First-principles data

Measurements on unstrained CrSi2 (P6422) find a volume of 12.02 Å³/atom (diffraction).
Task: estimate the GGA-PBEsol result for C40 CrSi2 [P6222] (+4.5% uniaxial strain along [11-20]).
Answer: volume per atom 12 Å³/atom

When unstrained BaZrO3 (Pm-3m) is measured, the static permittivity is 43 (ceramic, at 1 MHz).
Task: estimate the DFT-LDA result for cubic BaZrO3 [Pm-3m] (+4.5% shear strain between [110] and [001]).
Answer: static k value 74

Task: estimate the r2SCAN+D3(BJ) result for alpha-O [C2/m] (at 6 GPa).
Answer: magnetic moment per atom 1.0 μ_B/atom

Task: estimate the r2SCAN+SOC result for CoPt3 [Pm-3m] (+1.5% biaxial strain in the (001) plane).
Answer: theoretical band-gap energy 0.0 eV

Task: estimate the OFR2 result for cubic ScWF6 [Fm-3m].
Answer: volume per atom 16 Å³/atom

In experiments on MoSe2 (2H, P63/mmc), the highest zone-centre phonon is 353 cm⁻¹ (few layers, film, 2 layers, 300 K, confocal Raman).
Q: What does r2SCAN+D3(BJ) give for 3R-MoSe2 [R3m] (remark: without LO-TO splitting)?
A: The highest phonon wavenumber at q = 0 (without LO–TO splitting) is 354 cm⁻¹.

Q: What does HSE give for Ca3PtAl3Sn2 [P-62m] (remark: doubtful: it includes the strain energy of another functional's geometry)?
A: The E_f is -0.7 eV atom⁻¹.

Q: What does r²SCAN give for rhombohedral Bi4S3 [R-3m]?
A: The density of states N(E) averaged over approximately E_F ± 0.4 eV is 0.139 states/eV per atom.